PbZn4S5 in I-4m2; AM05 (remark: doubtful: it includes the strain energy of another functional's geometry); E_form -0.61 eV/atom
Y2Hf2Ni3 in R-3m; TM (remark: doubtful: it includes the strain energy of another functional's geometry); E_form -0.27 eV/atom
SrPtGa6 in P4/mmm; PBEsol; E_form -0.52 eV/atom
CoRu3Cu4 in P4mm; HSE06 (remark: doubtful: it includes the strain energy of another functional's geometry); E_form 0.30 eV/atom
Hg7S6Te in R-3m; r2SCAN; E_form -0.03 eV/atom
CsI3 in R-3m; PBEsol; E_form -1.02 eV/atom; vs experiment: CsI3 (Pnma): formation enthalpy -361.9 kJ/mol (298.15 K, National Bureau of Standards evaluation of measurements)
RbSrRhF6 in F-43m; LDA; E_form -2.97 eV/atom
MoRh2 in I4/mmm; AM05; E_form -0.16 eV/atom
VMnFeMg in F-43m; r2SCAN (remark: doubtful); E_form 0.05 eV/atom
Fe2S3 in C2/m; BLYP (remark: doubtful: it includes the strain energy of another functional's geometry); E_form -0.25 eV/atom
Mg2PbZn2Te5 in I-4m2; r2SCAN; E_form -0.66 eV/atom
Ti3Si in Fm-3m; revTPSS; E_form -0.40 eV/atom
Sn3Pb3Se5Te in P3m1; SCAN+rVV10; E_form -0.44 eV/atom
KAuCdTe2 in P2/c; PBEsol; E_form -0.47 eV/atom
NbW5Mo2 in P4/mmm; MS-B86bl (remark: doubtful: it includes the strain energy of another functional's geometry); E_form -0.04 eV/atom
AuGaSTe in P3m1; HSE06+D3(BJ) (remark: doubtful: it includes the strain energy of another functional's geometry); E_form -0.03 eV/atom